Computed values

InAlS2 (Ima2), Zn substituting for Al, 1 in 8 / HSE06 / calculated widest gap near the Fermi level 1.591 eV / calculated gap between filled and empty levels 0.000 eV
RbNa2Cu3P2 (R-3m), neutral phosphorus self-interstitial, 32-atom cell / HSE06 / calculated widest gap near the Fermi level 0.336 eV / calculated gap between filled and empty levels 0.000 eV
Sr2ZnS3 (Pnma) / HISS / calculated widest gap near the Fermi level 3.787 eV / calculated gap between filled and empty levels 3.787 eV
Rb3PtH5 (P4/mbm), neutral rubidium self-interstitial, 36-atom cell / HSE06 / calculated widest gap near the Fermi level 3.410 eV / calculated gap between filled and empty levels 0.000 eV
MoSSe, selenium-site antimony in a sheet, 1 in 12 / HSE06 / calculated widest gap near the Fermi level 1.141 eV / calculated gap between filled and empty levels 0.669 eV / net spin moment of the cell 1 μB / largest spin moment on one atom 0.269 μB
Li4OBr2 (I4/mmm), lithium-site zinc (10-fold site), 1 in 36 / PBEsol (remark: doubtful: the moment doesn't fit the electron count, so bands are partly filled on this k-mesh) / calculated widest gap near the Fermi level 3.375 eV / calculated gap between filled and empty levels 0.000 eV
MgCdZn4Te6 (P1), neutral zinc-site vacancy (site 4 of 4), 36-atom cell / HSE06 / calculated widest gap near the Fermi level 2.065 eV / calculated gap between filled and empty levels 0.000 eV
hexagonal YGaO3 (P6_3cm), gallium-site indium, 1 in 6 / PBE0 / calculated widest gap near the Fermi level 5.213 eV / calculated gap between filled and empty levels 5.213 eV
NaBaBO3 (C2/m) / rMS-RPBEl / calculated widest gap near the Fermi level 4.386 eV / calculated gap between filled and empty levels 4.386 eV
cubic CaSiO3 perovskite (Pm-3m), Pb substituting for Ca, 7.14% Pb / HISS+SOC / calculated widest gap near the Fermi level 6.711 eV / calculated gap between filled and empty levels 6.711 eV
R-phase BiFeO3 / DD-r2SCANH / calculated widest gap near the Fermi level 2.762 eV / calculated gap between filled and empty levels 2.762 eV / largest spin moment on one atom 4.053 μB [expt.: ordered moment = 3.8 μB (for Fe, approximate)]
cubic perovskite CsSrF3, strontium-site potassium, 1 in 8 / HSE06 / calculated widest gap near the Fermi level 6.065 eV / net spin moment of the cell 1 μB / largest spin moment on one atom 0.162 μB
CdHgZn2Se4 (Pm), neutral Se vacancy (next to 1 Cd, 2 Hg and 1 Zn), 32-atom cell / PBE0 / calculated widest gap near the Fermi level 2.608 eV / calculated gap between filled and empty levels 2.608 eV
ordered Hf0.75Zr0.25O2 (C2/m), hafnium-site germanium (site 1 of 2), 1 in 12 / r2SCAN / calculated widest gap near the Fermi level 3.714 eV / calculated gap between filled and empty levels 3.714 eV
ringwoodite (Mg2SiO4), magnesium-site iridium, 1 in 8 / DD-r2SCANH (remark: doubtful) / calculated widest gap near the Fermi level 3.452 eV [expt.: undoped Mg2SiO4 (forsterite, Pnma): band gap = 8.7 eV (300 K, normal-incidence specular reflectance)]
ordered GaAs0.8Sb0.2 (I-4) / r2SCAN / calculated widest gap near the Fermi level 0.796 eV / calculated gap between filled and empty levels 0.796 eV
AgHgSI (Pmma), iodine-site chlorine (6-fold site), 1 in 8 / HSE06 / calculated widest gap near the Fermi level 2.299 eV / calculated gap between filled and empty levels 2.299 eV
delafossite YCuO2 (R-3m) / HISS / calculated widest gap near the Fermi level 4.520 eV / calculated gap between filled and empty levels 4.520 eV [expt.: YCuO2 (phase not stated): optical gap = 3.5 eV]
AgGaTe2 (I-42d), As substituting for Te, 6.25% As / PBEsol / calculated widest gap near the Fermi level 0.242 eV / calculated gap between filled and empty levels 0.000 eV [expt.: undoped AgGaTe2 (I-42d): band gap = 1.15 eV]
Al2BAs3 (Imm2), arsenic-site phosphorus (next to 2 Al and 2 B), 1 in 27 / r2SCAN / calculated widest gap near the Fermi level 1.026 eV / calculated gap between filled and empty levels 1.026 eV
monoclinic LaTaO4 / HSE06 / calculated widest gap near the Fermi level 4.999 eV / calculated gap between filled and empty levels 4.999 eV
ordered Cd0.5Zn0.5Se0.875Te0.125 (P3m1), neutral selenium-site vacancy (site 6 of 7), 48-atom cell / HSEsol / calculated widest gap near the Fermi level 0.739 eV / calculated gap between filled and empty levels 0.739 eV
Li2RaSiS4 (I-42m), neutral antisite sulfur on the silicon sublattice, 32-atom cell / HSE06 / calculated widest gap near the Fermi level 1.805 eV / calculated gap between filled and empty levels 1.805 eV
zinc-blende AlAs (F-43m), Fe substituting for Al, 1 in 27 / optB88-vdW+U / calculated widest gap near the Fermi level 0.445 eV / calculated gap between filled and empty levels 0.445 eV [expt.: undoped AlAs (F-43m): band gap = 2.15 eV (300 K)]
CaHfSiO5 (C2/c) / HSE06 / calculated widest gap near the Fermi level 6.677 eV / calculated gap between filled and empty levels 6.677 eV
CuAsO2, sheet / r2SCAN / calculated widest gap near the Fermi level 2.199 eV / calculated gap between filled and empty levels 2.199 eV
ordered LaTa0.5Nb0.5O4 (P2) / HSE06 / calculated widest gap near the Fermi level 4.982 eV / calculated gap between filled and empty levels 4.982 eV
ZnMoO4 (P2/c), molybdenum-site antimony, 1 in 4 / HSE06 / calculated widest gap near the Fermi level 2.845 eV / calculated gap between filled and empty levels 0.433 eV / net spin moment of the cell 1 μB / largest spin moment on one atom 0.243 μB [expt.: undoped ZnMoO4 (wolframite, P2/c): band gap = 3.22 eV]
ordered ZrSnS1.5Se2.5 (P3m1), selenium-site tellurium (site 2 of 5), 1 in 20 / HISS / calculated widest gap near the Fermi level 0.916 eV / calculated gap between filled and empty levels 0.916 eV
MgO (Fm-3m), magnesium-site silver, 1 in 16 / HSE06 / calculated widest gap near the Fermi level 3.643 eV / calculated gap between filled and empty levels 0.539 eV / net spin moment of the cell 1 μB / largest spin moment on one atom 0.460 μB [expt.: undoped MgO (Fm-3m): band gap = 7.6 eV]
KNa2Au3P2 (R-3m), neutral antisite potassium on the gold sublattice, 32-atom cell / GW (G0W0@r2SCAN) / calculated widest gap near the Fermi level 0.440 eV / calculated gap between filled and empty levels 0.440 eV
Cd3ZnS4 (P3m1) / HSE06 / calculated widest gap near the Fermi level 2.268 eV / calculated gap between filled and empty levels 2.268 eV